| compound | symmetry | case | functional | remark | result | lab value |
|---|---|---|---|---|---|---|
| tetragonal AsLiMn | P4/nmm, #129 | biaxial ε_∥ = +1%, (100) plane | rSCAN | - | largest on-site spin moment 3.911 μ_B | AsLiMn (P4/nmm): ordered moment 3.72 μB (for Mn, at 1.6 K, by neutron diffraction, on a powder) |
| monoclinic In₅Te₆ | C2/m, #12 | - | DFT-r2SCAN | - | density of states within about 0.4 eV of the Fermi energy 0.296 states/eV per atom; G_Hill 21.81 GPa; polycrystalline Young's modulus (Hill) 55.34 GPa; Hill-averaged Poisson ratio 0.269; v_L (polycrystal) 3.258 km s⁻¹; v_t (polycrystal) 1.832 km s⁻¹ | - |
| monoclinic Hf₂O₈Pb₂Zr | C2/m, #12 | - | DFT-PBEsol | - | formation energy -2.80 eV per atom | - |
| N | P-1 | at 1 GPa | PBEsol+D3 | - | direction-averaged hole mass m_h (harmonic mean) 4.111 m0 | - |
| cubic CrCu₇ | Fm3̄m, #225 | - | MVS | - | density of states within about 0.2 eV of the Fermi energy 0.321 states/eV per atom; spin polarisation of the electronic states near the Fermi level -26.88 %; largest on-site spin moment 3.732 μ_B | - |
| orthorhombic ordered Ag₂In₀.₅Ga₀.₅ | Cmcm, #63 | biaxial ε_∥ = -1.5%, (100) plane | DFT-HSE06 | - | density of states within about 0.4 eV of the Fermi energy 0.191 states/eV per atom; E_strained − E_unstrained 4.415 meV atom⁻¹; average in-plane normal stress (+ tensile, − compressive) -2.572 GPa | - |
| hexagonal CuNi₅ | P6̄m2, #187 | biaxial ε_∥ = -1.5%, (0001) plane | PBEsol+DMFT | - | largest local d moment surviving at long times in the paramagnet 0.321 μ_B; largest instantaneous d-electron local moment 1.037 μ_B; mass enhancement m*/m 2.218 | - |
| CaHF | P4/nmm | - | DSH | - | median optical transition energy E_med 12.46 eV | - |
| monoclinic C₄Si₃ | C2/m, #12 | +1.5% shear deformation between [100] and [010] | Tersoff (force field) | - | E_strained − E_unstrained 3.086 meV atom⁻¹; shear stress component 6.121 GPa | - |
| In3Ga4P6As | R3m | - | r²SCAN+D4 | - | calculated smallest valence-to-conduction band gap at the same k-point 1.067 eV | - |
| monoclinic B₄Ti₃V | Cm, #8 | +0.75% uniaxial deformation along [100] | DFT-PBEsol | - | density of states within about 0.2 eV of the Fermi energy 0.484 states/eV per atom; E_strained − E_unstrained 0.509 meV atom⁻¹; stress along the uniaxial loading direction (positive for tension) 2.966 GPa | - |
| orthorhombic B₄Co₂Nb | Immm, #71 | - | DFT-PBEsol | without LO-TO splitting | highest phonon wavenumber at q = 0 (without LO–TO splitting) 820 cm^-1 | - |
| cubic molybdenum diphosphide | Pa3̄, #205 | - | WC | doubtful: the run may have ended in a false, metastable or unconverged electronic or spin state | density of states within about 0.4 eV of the Fermi energy 1.583 states/eV per atom; largest on-site spin moment 0.000 μ_B | - |
| orthorhombic Ca₃O₄Zn | Amm2, #38 | - | DFT-HSE06 | - | density ρ 3.087 g/cc; avg. NN distance r_NN 2.123 angstrom; cell parameter a 3.644 angstrom; unit cell dimension b 8.841 angstrom; unit-cell parameter c 8.335 angstrom; average nearest-neighbor distance at the 4-coordinate Ca site 2.238 angstrom | - |
| trigonal ordered InTe₀.₅Se₀.₅ | P3̄m1, #164 | - | rev-vdW-DF2 | - | formation energy -0.40 eV per atom | - |
| trigonal Ba₂Fe₃O₉Sr | P3̄m1, #164 | +0.75% shear deformation between [112̄0] and [11̄00] | DFT-r2SCAN | - | spin polarisation of the electronic states near the Fermi level 31.39 %; largest on-site spin moment 3.406 μ_B; shear stress component 0.788 GPa | - |